Simulation summary

HfSeBr2 (R3m) was studied in vdW-DF2, where its cell volume per atom equals 33.2 Å3/atom. Within vdW-DF2, CaMg2Ir (Cmcm) is found to have a cell volume per atom of 23.1 Å3/atom. Within SevenNet-l3i5 (machine-learned potential), Mg2Pd2Ga3 (C2/m) is found to have a cell volume per atom of 17.5 Å3/atom. NbWMoSe6 (P3m1) was studied in rVV10, where its cell volume per atom equals 21.7 Å3/atom. Within r2SCAN meta-GGA, Ti4Pd3Pt (Fmm2) is found to have a cell volume per atom of 15.5 Å3/atom. Within MACE-MPA-0+D3(BJ) (machine-learned potential), C3H7PO2 (P-1) (at 3 GPa) is found to have a cell volume per atom of 9.1 Å3/atom. sphalerite-type cadmium(II) selenide (+0.75% uniaxial strain along [111]) was studied in Stillinger-Weber (force field), where its cell volume per atom equals 27.8 Å3/atom. Measurements on unstrained CdSe (P63mc) find a volume of 28.05 Å³/atom (diffraction). Within r2SCAN meta-GGA, Mg4Zn3O7 (R-3m) (-3% biaxial strain in the (0001) plane) is found to have a cell volume per atom of 9.1 Å3/atom. CaRuO4 (I41/amd) (-2% biaxial strain in the (001) plane) was studied in r2SCAN meta-GGA, where its cell volume per atom equals 14.4 Å3/atom. Within DFT (PBEsol), K2FeSe2O6 (R-3m) is found to have a cell volume per atom of 14.8 Å3/atom. Mg8SSe7 (P3m1) (-3% biaxial strain in the (0001) plane) was studied in DFT (PBEsol), where its cell volume per atom equals 24.9 Å3/atom. Within r2SCAN meta-GGA, FeBi3O7 (C2221) (remark: not the ground state) is found to have a cell volume per atom of 13.7 Å3/atom. Sc3B2N5 (I-4m2) was studied in r2SCAN meta-GGA, where its cell volume per atom equals 10.5 Å3/atom. Within r2SCAN meta-GGA, BaV4O6 (P4/mmm) is found to have a cell volume per atom of 10.9 Å3/atom. Within DFT (PBEsol), CdScSbS (R3m) is found to have a cell volume per atom of 29.3 Å3/atom. Ta2MoS4Se2 (P-6m2) (-1.5% biaxial strain in the (0001) plane) was studied in DFT-LDA, where its cell volume per atom equals 18.6 Å3/atom. Within r2SCAN meta-GGA, NaBi2S3F (P21/m) is found to have a cell volume per atom of 22.9 Å3/atom. Nb2Sn (P63/mmc) was studied in DFT (PBEsol), where its cell volume per atom equals 18.6 Å3/atom. Lu3O (R-3c) was studied in DFT (PBEsol), where its cell volume per atom equals 20.3 Å3/atom. Zr2TiPtSe8 (P2/m) (at 3 GPa) was studied in r2SCAN+D3(BJ), where its cell volume per atom equals 21.9 Å3/atom. Within DFT (PBEsol), ZrRh4Ga3 (R-3m) (-1% biaxial strain in the (0001) plane) is found to have a cell volume per atom of 14.2 Å3/atom. Within AM05, Cs2NaMnH6 (P-3m1) (+1.5% biaxial strain in the (0001) plane) is found to have a cell volume per atom of 20.2 Å3/atom. Within r2SCAN+rVV10, Sc6SeTe8 (P3m1) (+2% biaxial strain in the (0001) plane) is found to have a cell volume per atom of 30.3 Å3/atom. Bi2SbGaS6 (R3m) (at 6 GPa) was studied in rVV10, where its cell volume per atom equals 22.0 Å3/atom.